1. ordered AlSe0.5S0.5 in P3m1, trigonal: HSE06@PBE calculated energy gap 1.98 eV
2. Ti2ZrHfO8 in Pm, monoclinic, shear strain of +3% between the [001] and [010] directions: DFT-PBEsol calculated energy gap 3.32 eV
3. V8CN in P4/mmm: DFT (LDA) calculated energy gap 0.00 eV
4. SrZn2P2 in P-3m1: DFT-PBE calculated energy gap 0.82 eV [expt.: optical gap 1.7 eV (an indirect gap, at an unstated temperature, from a diffuse-reflectance Tauc plot, on a powder)]
5. TaPI in P-6m2, hexagonal: PW91 calculated energy gap 0.00 eV
6. ordered Ga0.25Al0.75As in Pm, monoclinic: GW (G0W0 from PBE) calculated energy gap 1.80 eV [expt.: Ga0.25Al0.75As (alloy, F-43m): band gap 2.0 eV (300 K, indirect, Schottky barrier photoresponse)]
7. Na2TaNbO6 in P4/m: DFT (LDA) calculated energy gap 1.83 eV
8. Hf2PbBaO6 in P4/mmm, tetragonal, -1% isotropic strain within the (001) plane: PBE0@PBE calculated energy gap 5.65 eV
9. ordered InP0.5As0.5 in P-4m2, tetragonal, at 2 GPa: GW (G0W0 from PBE) calculated energy gap 0.79 eV
10. GaInB2N4 in P3m1, trigonal: HSE06@PBE calculated energy gap 1.73 eV
11. CuScS2 in P3m1, trigonal, at 1.5 GPa: r2SCANh calculated energy gap 1.75 eV [expt.: CuScS2 (P3m1) at ambient pressure: band gap 1.8 eV (optical absorption)]
12. VS2, 2D form, with the lattice vectors of WS2: LDA (VWN) calculated energy gap 0.00 eV
13. ordered WGe0.5Si1.5 in Amm2, orthorhombic: BLYP calculated energy gap 0.00 eV
14. Sn3TiO8 in Immm, orthorhombic, -3% [100] uniaxial strain: HSEsol calculated energy gap 3.49 eV
15. YAlN2 in Cm, Pm order with 50% unlike pairs: HSE06@PBE calculated energy gap 2.88 eV
16. Co2TiAl4 in Cm: SCAN calculated energy gap 0.00 eV
17. Nb2TaHfN4 in P2/m, monoclinic, at 5 GPa: DFT (LDA) calculated energy gap 0.00 eV
18. Mo2W2Se5Te3 in P3m1, trigonal: HSE06@PBE calculated energy gap 0.74 eV
19. Mo3TiTe8 in Imm2, orthorhombic: rev-vdW-DF2 calculated energy gap 0.00 eV
20. SnSi3C2Ge2 in Pmm2, +2.4% biaxial strain in the (001) plane: GFN1-xTB (tight binding) calculated energy gap 0.00 eV
21. ZnGaInO4 in R3m, rhombohedral, +0.5% [11-20] uniaxial strain: DFT-PBE calculated energy gap 1.07 eV [expt.: unstrained ZnGaInO4 (R-3m): band gap 3.27 eV (powder, optical gap)]
22. Ca3SiSe in Imma, orthorhombic, -1% isotropic strain within the (001) plane: GLLB-SC calculated energy gap 1.41 eV
23. ordered GeS0.5Se0.5 in Pmn21, orthorhombic: HSE06@PBE calculated energy gap 1.56 eV [expt.: GeS0.5Se0.5 (alloy, Pnma): band gap 1.28 eV (optical absorption)]
24. LiH in P63/mmc, hexagonal: DFT-PBE calculated energy gap 1.84 eV
25. Cs2BaPbBr6 in P4/mmm, on the lattice of Cs2BaPbI6: HSE06@PBE calculated energy gap 3.34 eV
26. S in P3221, +1.5% uniaxial strain along [1-100]: GW (G0W0 from PBE) calculated energy gap 2.92 eV [expt.: unstrained S (Fddd): band gap 2.6 eV (300 K)]
27. LiBiO3 in R-3c, +1% biaxial strain in the (0001) plane: PBE0@PBE calculated energy gap 2.12 eV [expt.: unstrained LiBiO3 (Pccn): optical gap 1.8 eV (diffuse reflectance)]
28. SnGeBi4Se8, sheet: DFT-HSE06 calculated energy gap 0.22 eV
29. Hf3ZrCN3 in R3m, +1% uniaxial strain along [0001], other dimensions held: DFT (LDA) calculated energy gap 0.00 eV
30. Ge5Si in P3m1, trigonal: DFT-PBEsol calculated energy gap 0.30 eV
31. SnRu3C in Pm-3m, cubic, with the lattice vectors of Mn3SnC: DFT-PBEsol calculated energy gap 0.00 eV
32. CaI2 in Pnnm: HSE06@PBE calculated energy gap 4.62 eV [expt.: CaI2 (P-3m1): band gap 6.0 eV]